Formula  Symmetry  Method  Result  measured
chalcopyrite AgFeSe$_{2}$  -  r2SCAN+rVV10  V/N 23.6 A^3/atom  -
Mn$_{3}$NiP$_{4}$  Pm  DFT (PBE)  volumetric mass density 6.21 g/cm3; decomposition energy ΔE$_{d}$ (compound minus competing phases) -13 meV atom⁻¹; cohesive energy 4.40 eV/atom; density of states at the Fermi energy 0.25 per eV per atom  -
ScIrH  P4/mmm  r2SCAN meta-GGA  total magnetic moment per atom 0.00 μB/atom  -
CsMn2F6  I-4m2  r2SCAN+U  total magnetic moment per atom 0.00 μB/atom  -
Sr$_{3}$Sc$_{2}$O$_{5}$I$_{2}$  I4/mmm  r2SCAN+rVV10  total magnetic moment per atom 0.00 μB/atom  -
Sr$_{3}$In$_{2}$P$_{4}$  Pnnm  DD-RSH-CAM with spin-orbit coupling  theoretical minimum direct energy gap less the fundamental gap with the dielectric-dependent range-separated hybrid DD-RSH-CAM 0.00 eV  -
CuNiF4  P21/c  r2SCAN meta-GGA  volumetric mass density 4.93 g/cm3; decomposition energy ΔE$_{d}$ (compound minus competing phases) 4 meV atom⁻¹; cohesive energy 4.05 eV/atom  -
NaCoO$_{2}$  Pna2$_{1}$  a study of an altermagnet's splitting in HSE06 (with r2SCAN+U's k-mesh correction)  HSE06-calculated average altermagnetic (AM) splitting of opposite-spin bands 0.031 eV  -
Zr3O  P-31m  r2SCAN meta-GGA  enthalpy of formation -1.47 eV/atom  -
Cs2FeO3  Cmcm  r2SCAN+U  volumetric mass density 5.29 g/cm3  -
ScCo3C  Pm-3m  DFT (PBEsol)  total magnetic moment per atom 0.00 μB/atom  -
BiClF$_{8}$  Cmcm  r2SCAN meta-GGA  V/N 16.9 A^3/atom  BiClF8 (P-1): volume 15.43 Å³/atom (diffraction)
CaCdO2  I41/amd  r2SCANh  total magnetic moment per atom 0.00 μB/atom  -
PaCo$_{2}$Ga$_{2}$  I4/mmm  r2SCAN meta-GGA  enthalpy of formation -0.27 eV/atom  -
Rb$_{3}$NbSe$_{4}$  I$\bar{4}$3m  DFT (PBE)  V/N 37.8 A^3/atom  -
vacancy-ordered double perovskite Cs$_{2}$SnBr$_{6}$  -  HSE06 hybrid DFT  theoretical minimum direct band gap 2.36 eV  -